Calculated properties

Task: estimate the r2SCAN meta-GGA result for TiMn2 Laves phase (biaxially strained by -0.75% in the (0001) plane).
Answer: cell volume per atom 12.3 Å³ per atom
Experiment gives unstrained TiMn2 (P63/mmc) a volume of 13.38 Å³/atom (diffraction).

Q: What does PBE+SOC give for a free-standing 2D crystal of SnSSe (biaxially strained in plane by +3%)?
A: The directionally averaged hole effective mass (harmonic mean) is 0.374 m_e.

Q: What does MACE-MPA-0 (machine-learned potential) give for LiSbTe2 (space group No. 164) (-2% [0001] uniaxial strain) (remark: without LO-TO splitting)?
A: The top zone-centre optical mode is 216 1/cm.

Task: estimate the GGA-PBEsol result for VWMo2Si8 (space group I-4m2).
Answer: cell volume per atom 13.2 Å³ per atom

Q: What does r2SCAN meta-GGA give for niobium phosphide (NbP) (space group No. 109) ((001) biaxial strain, ε_∥ = +1%, ε_⊥ = 0)?
A: The calculated energy gap is 0.00 eV.
In the lab, unstrained NbP (non-centrosymmetric tetragonal, I41md) shows a band gap of 0 eV (metallic, no gap).

Q: What does LDA+SOC give for 2H-WSSe?
A: The calculated minimum direct band gap is 1.466 eV.
Experimentally, WSSe (alloy, P63/mmc) has an optical gap of 1.77 eV (1 layer, micro-photoluminescence peak).

Task: estimate the GGA-PBE result for PbSnS2 (space group P21/c) (remark: doubtful: it includes the strain energy of another functional's geometry).
Answer: formation energy from the elements -0.43 eV per atom

Task: estimate the SCAN result for sinoite (disilicon dinitride oxide) (biaxially strained by +3.6% in the (010) plane).
Answer: calculated energy gap 4.85 eV

Task: estimate the GGA-PBE result for GeSi7 (space group No. 160).
Answer: electron band mass 0.26 m_e

Q: What does r2SCAN meta-GGA give for Sr3Hf2PbO9 (space group P-3m1)?
A: The electron band mass is 0.56 m_e.

Q: What does PET-OMat-S (machine-learned potential) give for CaF2-type cobalt disilicide (6 GPa) (remark: without LO-TO splitting)?
A: The top zone-centre optical mode is 357 1/cm.

Q: What does GGA-PBEsol give for PbVO2Se (space group No. 123)?
A: The formation energy from the elements is -1.24 eV per atom.